Computed values

When Sc3Rh2Au (P-3m1, #164) is calculated with BLYP (remark: doubtful: it includes the strain energy of another functional's geometry), the formation energy from the elements is -1.0 eV/atom.

We ran PET-OMAD-S (machine-learned potential) on L12 AuPd3 (Pm-3m, #221) and found that its formation energy from the elements is -0.1 eV/atom.

When NbSiC2 (P-4m2, #115) is calculated with LDA, the formation energy from the elements is 0.2 eV/atom.

We ran PET-OMAD-S (machine-learned potential) on InAl2PAs2 (I-4m2) and found that its formation energy from the elements is -0.4 eV/atom.

When TiTaC2 (P4/mmm, #123) is calculated with LDA (remark: doubtful: it includes the strain energy of another functional's geometry), the formation energy from the elements is -0.9 eV/atom.

When HfTi2CN2 (P3m1) is calculated with PBE, the formation energy from the elements is -1.5 eV/atom.

When VRuSi (F-43m) is calculated with LDA, the formation energy from the elements is -0.2 eV/atom.

When HfRuNiSi2 (I-4m2) is calculated with r²SCAN, the formation energy from the elements is -0.8 eV/atom.

Measurements on CdCO3 (R-3c) find a formation enthalpy of -750.6 kJ/mol (otavite, 298 K). We ran PBEsol on otavite (CdCO3) (R-3c, #167) and found that its formation energy from the elements is -1.4 eV/atom.

When Ta2Re3 (R-3m, #166) is calculated with PBE+rVV10L, the formation energy from the elements is -0.2 eV/atom.

When TaVN (P4/nmm, #129) is calculated with PBE, the formation energy from the elements is -0.9 eV/atom.

We ran RPBE on CsSnP (P4/nmm, #129) (remark: doubtful: it includes the strain energy of another functional's geometry) and found that its formation energy from the elements is -0.2 eV/atom.

We ran PET-OMat-S (machine-learned potential) on TiVC2 (R-3m, #166) and found that its formation energy from the elements is -0.7 eV/atom.

We ran PBEsol on In2NP (P-4m2) and found that its formation energy from the elements is 0.0 eV/atom.

When TaNb (P4/nmm, #129) is calculated with WC (remark: doubtful: it includes the strain energy of another functional's geometry), the formation energy from the elements is 0.0 eV/atom.

We ran PET-OMat-S (machine-learned potential) on NbGa3 (I4/mmm, #139) and found that its formation energy from the elements is -0.3 eV/atom.

When Cu3Au-type TaIr3 is calculated with PET-OMAD-S (machine-learned potential), the formation energy from the elements is -0.7 eV/atom.

When HfMoN (P3m1) is calculated with PBEsol, the formation energy from the elements is -0.9 eV/atom.

When Mg4TeSe3 (Cm, #8) is calculated with PET-OMAD-S (machine-learned potential), the formation energy from the elements is -1.1 eV/atom.

When half-Heusler YPtSb is calculated with PBEsol, the formation energy from the elements is -1.2 eV/atom.

When Mo3TiN4 (Pm-3m, #221) is calculated with r²SCAN, the formation energy from the elements is -0.6 eV/atom.

We ran PBE+D3(BJ) on AuAlGa (F-43m, #216) (1/1 SL) and found that its formation energy from the elements is -0.3 eV/atom.

We ran PBEsol on InB3N4 (P-43m, #215) and found that its formation energy from the elements is -0.3 eV/atom.

We ran LDA on Zr2CP (P-3m1, #164) and found that its formation energy from the elements is -1.0 eV/atom.

Experimentally, Si3N4 (P63/m) has a formation enthalpy of -828 kJ/mol (powder, 298.15 K, fluorine combustion calorimetry). When β-Si3N4 (initialized in the P63 phase) is calculated with PET-OMat-S (machine-learned potential), the formation energy from the elements is -1.2 eV/atom.

When CdSe (P63mc) is measured, the formation enthalpy is -136.1 kJ/mol (298 K). We ran PBE+D3 on wurtzite CdSe (P63mc, #186) and found that its formation energy from the elements is -0.6 eV/atom.

We ran PW91 on HfRuN (P3m1, #156) and found that its formation energy from the elements is -0.5 eV/atom.

When shandite-type Ni3In2S2 is calculated with PET-OMat-S (machine-learned potential), the formation energy from the elements is -0.4 eV/atom.

We ran PBEsol on HgBe2S3 (P3m1, #156) and found that its formation energy from the elements is -0.7 eV/atom.

We ran PBEsol on Pt2CuAl (P3m1, #156) and found that its formation energy from the elements is -0.3 eV/atom.

When VW3 (Fm-3m, #225) is calculated with PW91, the formation energy from the elements is -0.1 eV/atom.

We ran PBEsol on AlB2P2As (I-4m2, #119) and found that its formation energy from the elements is -0.2 eV/atom.